Computed values

Formula & Symmetry & System & Theory & Remark & Calculated smallest direct gap [eV] & measured \\
\hline
InAlPAs & R3m & - & GLLB-SC & - & 1.495 & - \\
BiSeCl & Pnma & on the lattice of BiSCl & PBE0@PBE & - & 2.564 & - \\
Cu2GaAlO4 & P2/m & - & PBE+D3 & - & 1.215 & - \\
CaMg$_{2}$PBi & P3m1 & +1.2% biaxial strain parallel to (11-20) & DFT (PBE) & - & 0.553 & - \\
ZrSnS2Se2 & - & sheet, +0.5% biaxial strain in its plane & DFT (PBE) & doubtful: the gap is so narrow that the bands may be crossed or inverted & 0.809 & - \\
Li2NaAs & Fm-3m & - & DFT (PBE) & - & 1.475 & - \\
NaOH & Pbcm & - & HSE06@PBE & - & 5.214 & - \\
NaHF$_{2}$ & R-3m & - & PBE+D3(BJ) & - & 7.012 & - \\
LiAg$_{3}$Cl$_{4}$ & C2/m & +3% (001) biaxial strain, out-of-plane dimension fixed & HSE06@PBE & - & 2.885 & - \\
Pb$_{2}$ZrTiO$_{6}$ & I4mm & - & r2SCAN meta-GGA & - & 2.995 & - \\
MgZn2O3 & P3m1 & +0.75% biaxial strain in the (0001) plane & DFT-LDA & - & 1.191 & MgZn2O3 (alloy, P63mc): band gap 3.99 eV (film, optical transmission) \\
ordered InSe$_{0.75}$S$_{0.25}$ & P3m1 & - & HSE06@PBE & - & 1.014 & - \\